First-principles data

double perovskite MoCaBa2O6 | r2SCAN | V/N: 15 Å^3/atom [measured: volume = 14.71 Å³/atom (diffraction)]
LaMn2N2 in I4/mmm | r2SCAN | volumetric mass density: 7.01 g/cm³ | E_compound − E_competing phases: 255 meV atom⁻¹ | E_coh: 4.66 eV per atom | D(E_F): 0.46 per eV per atom
Ca2TlLiO4 in I4/mmm, #139 | r2SCAN | net spin moment: 0.0 Bohr magnetons per atom
Ti2SiO6 in C2 | HSE06 | V/N: 21 Å^3/atom
KInF4 in Cmcm | r2SCAN | V/N: 18 Å^3/atom
RaI2O6 in C2/c, #15 | PBE | V/N: 21 Å^3/atom
KSeH in P21/m, #11 | DD-RSH-CAM with spin-orbit coupling | calculated band gap: 5.2 eV
Ti2AgCd in P4/mmm | optB86b-vdW (remark: the magnetic order is undecided) | largest local moment: 0.09 Bohr magnetons | saturation magnetic polarisation J_s: 0.04 T | Fermi-level spin polarization magnitude: 3 % | magnetic energy difference ΔE = E_other − E_FM (lowest-energy other order): 0.0 meV per magnetic atom
SrCaF4 in Pmn21 | r2SCAN | V/N: 14 Å^3/atom
Rb3MnO4 in P21/m | r2SCAN+U (remark: the magnetic order is undecided) | largest local moment: 1.55 Bohr magnetons | saturation magnetic polarisation J_s: 0.15 T | magnetic energy difference ΔE = E_other − E_FM (lowest-energy other order): 0.0 meV per magnetic atom
Rb2Hg3In in R-3m | r2SCAN | volumetric mass density: 7.58 g/cm³ | E_compound − E_competing phases: 59 meV atom⁻¹ | E_coh: 1.10 eV per atom | D(E_F): 0.47 per eV per atom
rutile FeF2 in P42/mnm, #136, bands: r2scan | constrained RPA (on r2SCAN's bands without spin) | cRPA Hubbard U for the frontier d bands: 8.2 eV | cRPA Hund's coupling J for the frontier d bands: 0.64 eV | cRPA U/W ratio of the frontier d bands: 2.46